wurtzite BeS in P6$_{3}$mc, +1% biaxial strain in the (0001) plane
functional: r2SCAN meta-GGA
calculated E$_{g}$: 4.23 eV
measured: unstrained BeS (F-43m): band gap = 5.5 eV

gray tin (Sn), -0.8% uniaxial strain along [001]
functional: GFN1-xTB (tight binding)
average volume per atom: 34.4 Å³ per atom
measured: unstrained Sn (Fd-3m): volume = 34.19 Å³/atom (diffraction)

MnAu2 in I4/mmm
functional: DFT (PBEsol)
average DOS within approximately ±0.2 eV of the Fermi level: 0.312 states/eV per atom
average band velocity magnitude at E$_{F}$: 8.051 10⁵ m/s
degree of spin polarisation around E$_{F}$: -0.97 %
highest spin magnetic moment among all atomic sites: 3.867 μB
measured: ordered moment = 3.04 μB (tetragonal, for Mn, 290 K)

NbAg$_{4}$ in I4/m
functional: DFT-LDA
softest optical mode frequency at q = 0 (negative if unstable): 126.0 cm^-1

Cd$_{2}$ZnSeTe$_{2}$ in Imm2
functional: optB88-vdW
ΔE$_{f}$: -0.47 eV per atom

AsSeCl in P3m1, -1.5% biaxial strain in the (0001) plane
functional: vdW-DF-C09
remark: without LO-TO splitting
highest optical phonon frequency at Γ: 291 cm^-1

ZrSi$_{2}$CGe$_{2}$ in Imm2, -1.5% biaxial strain in the (100) plane
functional: r2SCAN meta-GGA
longest Ge–X distance (X = first-shell neighbor): 2.431 Å
lattice strain Δd/d$_{0}$ of the (100) planes: 2.171 %

SrMgS$_{2}$O$_{8}$ in P-3m1
functional: DD-r2SCANH
calculated E$_{g}$: 10.27 eV

Ta$_{2}$TiIr in Fm-3m
functional: rVV10
average volume per atom: 16.7 Å³ per atom

NiSe$_{2}$ in P-3m1, -1.2% biaxial strain in the (0001) plane
functional: r2SCAN+rVV10
average volume per atom: 17.9 Å³ per atom
measured: unstrained NiSe2 (Pa-3): volume = 17.67 Å³/atom (diffraction)

MgZn3S2Se2 in Pm
functional: r2SCAN meta-GGA
highest phonon frequency at q = 0 for the cell used in the calculation: 368.3 cm^-1

Cs$_{2}$OsO$_{2}$F$_{4}$ in C2/m, +2.4% uniaxial strain along [001], other dimensions held
functional: r2SCAN meta-GGA
softest optical mode frequency at q = 0 (negative if unstable): 53.20 cm^-1
average high-frequency dielectric constant: 2.565
directionally averaged long-wavelength refractive index: 1.602

PdO2 in P-3m1
functional: r2SCAN+D3(BJ)
volumetric mass density: 6.823 g cm⁻³
mean distance to the closest neighbouring atom: 2.012 Å
lattice parameter a: 3.056 Å
c: 4.164 Å
average of the 6 shortest interatomic distances from the Pd site: 2.012 Å
measured: PdO2 (rutile, P42/mnm): density = 7.44 g/cm³ (powder, pycnometric)

Ag$_{2}$SrSnCl$_{6}$ in R3
functional: HSE06 hybrid DFT
ΔE$_{f}$: -1.33 eV per atom

La2Ag2O5 in C2/m, at 8 GPa
functional: r2SCAN meta-GGA
average DOS within approximately ±0.2 eV of the Fermi level: 0.261 states/eV per atom

Ta2Nb2CN3 in Amm2
functional: optB88-vdW
remark: doubtful: it includes the strain energy of another functional's geometry
ΔE$_{f}$: -1.12 eV per atom

ZnAl in R-3m
functional: DFT (PBEsol)
average volume per atom: 15.2 Å³ per atom

TiHfSi2 in Pmc21, on the lattice of TiNbSi2
functional: DFT (PBEsol)
EPC constant λ: 0.119
average distance an electron travels between collisions at room temperature: 18.11 nm

YScIn$_{2}$N$_{4}$ in P2/m
functional: mBEEF
ΔE$_{f}$: -0.88 eV per atom

In3Ga2P2As3 in C2, on the lattice of In3Ga2P2Sb3
functional: TASK
calculated minimum direct band gap: 0.426 eV

MgZn4Se2Te3 in R3m
functional: r2SCAN meta-GGA
ΔE$_{f}$: -0.73 eV per atom

SnBiTe$_{3}$ in R-3
functional: r2SCAN+D3(BJ)
harmonic mean of the directional hole effective masses: 0.413 m0

BaCdTiSe4 in P4/nbm
functional: DFT-LDA
average volume per atom: 29.2 Å³ per atom

Ba$_{2}$ZrTaO$_{6}$ in Fm-3m
functional: PET-OMAD-S (machine-learned potential)
remark: without LO-TO splitting
highest optical phonon frequency at Γ: 758 cm^-1

ZrPd$_{2}$Ga in Fm-3m
functional: sX-LDA
calculated E$_{g}$: 0.00 eV

ZrSi$_{2}$ in Cmcm
functional: DFT-LDA
average DOS within approximately ±0.2 eV of the Fermi level: 0.223 states/eV per atom

Ba$_{2}$MgRh in R3m
functional: MACE-MPA-0 (machine-learned potential)
C$_{44}$: 3.84 GPa
Hill-averaged Poisson ratio: 0.330
longitudinal wave speed c$_{L}$ in a polycrystal: 2.062 km s⁻¹
polycrystalline transverse sound velocity: 1.040 km s⁻¹
Debye temperature from elastic wave velocities: 101.7 K

Ba$_{2}$GeI$_{6}$ in R-3m
functional: r2SCAN+D3(BJ)
ΔE$_{f}$: -1.63 eV per atom

NbNi2Mg in P4/mmm
functional: DFT-LDA
average volume per atom: 14.1 Å³ per atom

Ag$_{4}$CuIn in P3m1
functional: r2SCAN meta-GGA
ρ$_{0}$ × λ (∥ c): 11.89 10⁻¹⁶ Ω m²

YNbO4 in P2/c
functional: DFT-LDA
ΔE$_{f}$: -3.56 eV per atom

Ag$_{2}$GeCdCl$_{6}$ in R3
functional: DFT (PBEsol)
static dielectric constant κ: 18.9